Task: estimate the SCAN result for monoclinic CsH₂N (P2₁/m) (remark: doubtful: it includes the strain energy of another functional's geometry).
Answer: formation enthalpy -0.43 eV/atom
Measurements on CsH2N (P4/nmm) find a formation enthalpy of -118.4 kJ/mol (powder, 298.15 K, National Bureau of Standards selected thermochemical value).

Q: What does r²SCAN give for Ti2Co2Cu (P4/mbm)?
A: The formation enthalpy is -0.15 eV/atom.

Q: What does HSE06 give for LaAgOSe (P4/nmm)?
A: The formation enthalpy is -2.15 eV/atom.

Task: estimate the BEEF-vdW result for Mg5IrPd4 (P4/mmm) (remark: doubtful: it includes the strain energy of another functional's geometry).
Answer: formation enthalpy -0.65 eV/atom

Task: estimate the TM result for LaCuAuGe2 (I-4m2) (remark: doubtful: it includes the strain energy of another functional's geometry).
Answer: formation enthalpy -0.63 eV/atom

Task: estimate the TPSS result for orthorhombic Zr₃SnSi (Cmmm) (remark: doubtful: it includes the strain energy of another functional's geometry).
Answer: formation enthalpy -0.74 eV/atom

Task: estimate the PBEsol result for cubic Co₄InO₈ (F4̄3m).
Answer: formation enthalpy -1.15 eV/atom

Q: What does MACE-MPA-0 (machine-learned potential) give for rhombohedral HgZn₄Se₂Te₃ (R3m)?
A: The formation enthalpy is -0.47 eV/atom.

Task: estimate the HSE06 result for trigonal Si₆Ge₅C (P31m).
Answer: formation enthalpy 0.10 eV/atom

Task: estimate the SevenNet-0 (machine-learned potential) result for orthorhombic SrS₂O (Aea2).
Answer: formation enthalpy -1.08 eV/atom

Q: What does PBEsol give for Au7CdAg2 (C2/m)?
A: The formation enthalpy is -0.09 eV/atom.

Q: What does vdW-DF-cx give for a 2D sheet of rhombohedral ordered GeSe₀.₅Te₀.₅ (R3m) (1 layer thick) (remark: doubtful: it includes the strain energy of another functional's geometry)?
A: The formation enthalpy is -0.04 eV/atom.

Task: estimate the PET-OMat-S (machine-learned potential) result for trigonal SnSiBi₂Te₆ (P31m) (remark: doubtful: it includes the strain energy of another functional's geometry).
Answer: formation enthalpy -0.17 eV/atom

Q: What does r2SCAN+D3(BJ) give for TiMo4S8Se2 (Cm)?
A: The formation enthalpy is -1.05 eV/atom.

Task: estimate the HSE06 result for Ba2RhNi2 (R-3m) (remark: doubtful: it includes the strain energy of another functional's geometry).
Answer: formation enthalpy -0.12 eV/atom

Task: estimate the PET-OMat-S (machine-learned potential) result for orthorhombic B₅N₄P (Imm2).
Answer: formation enthalpy -0.78 eV/atom